First-principles data

According to MACE-MPA-0 (machine-learned potential), ordered Cs1.5Rb1.5OBr in Fmmm, No. 69 has a Hill shear modulus of 10.72 GPa, a polycrystalline Young's modulus (Hill) of 27.08 GPa, a highest phonon frequency at q = 0 for the cell used in the calculation of 263.5 cm-1, a Poisson's ratio (Voigt–Reuss–Hill average) of 0.264, a longitudinal sound speed in the polycrystalline material of 2.966 km/s and a polycrystalline transverse sound velocity of 1.681 km/s.

At the PET-OMat-S (machine-learned potential) level, Al4CuRu in R-3m, No. 166 shows a Hill shear modulus of 30.94 GPa, a polycrystalline Young's modulus (Hill) of 84.50 GPa, a stiffness matrix element C11 of 144.9 GPa, a stiffness matrix element C12 of 82.23 GPa, a stiffness matrix element C13 of 81.88 GPa and a stiffness matrix element C33 of 163.3 GPa.

According to DFT-PBEsol, CsRbNaScF6 in F-43m has a Hill shear modulus of 22.49 GPa, a polycrystalline Young's modulus (Hill) of 56.83 GPa, a highest phonon frequency at q = 0 for the cell used in the calculation of 493.0 cm-1 and an excess enthalpy over a mechanical mixture of Fm-3m Rb2NaScF6 and Fm-3m Cs2NaScF6 of 2.464 meV atom⁻¹.

According to PET-MAD-S 1.6 (machine-learned potential), ZrCaTe3 in Pnma, No. 62 has a Hill shear modulus of 20.53 GPa, a polycrystalline Young's modulus (Hill) of 53.26 GPa and a highest phonon frequency at q = 0 for the cell used in the calculation of 215.7 cm-1.

At the PET-MAD-S 1.6 (machine-learned potential) level, HfTi4N5 in R-3m shows a Hill shear modulus of 150.4 GPa, a polycrystalline Young's modulus (Hill) of 375.1 GPa, a stiffness matrix element C11 of 432.9 GPa, a stiffness matrix element C12 of 134.9 GPa, a stiffness matrix element C13 of 170.0 GPa and a stiffness matrix element C33 of 405.8 GPa. When Ti0.8Hf0.2N (alloy, Fm-3m) is measured, the Young's modulus is 447 GPa (film, Berkovich nanoindentation).

At the EAM (force field) level, Al5Cu in P2/m, No. 10 shows a Hill shear modulus of 44.26 GPa and a polycrystalline Young's modulus (Hill) of 118.6 GPa.

According to MACE-MPA-0 (machine-learned potential), Y2TaNbO8 in P1 has a Hill shear modulus of 70.83 GPa, a polycrystalline Young's modulus (Hill) of 182.7 GPa, a highest phonon frequency at q = 0 for the cell used in the calculation of 742.8 cm-1, an excess enthalpy over a mechanical mixture of P21 YNbO4 and P21 YTaO4 of -0.131 meV atom⁻¹, a Poisson's ratio (Voigt–Reuss–Hill average) of 0.290 and a longitudinal sound speed in the polycrystalline material of 6.084 km/s.

At the DFT (LDA) level, ordered Mg2Si0.75Ge0.25 in Pm-3m, No. 221 shows a Hill shear modulus of 48.92 GPa, a polycrystalline Young's modulus (Hill) of 115.2 GPa, a highest phonon frequency at q = 0 for the cell used in the calculation of 346.1 cm-1, an excess enthalpy over a mechanical mixture of Fm-3m Mg2Si and Fm-3m Mg2Ge of -0.049 meV atom⁻¹, a Poisson's ratio (Voigt–Reuss–Hill average) of 0.178 and a longitudinal sound speed in the polycrystalline material of 7.327 km/s.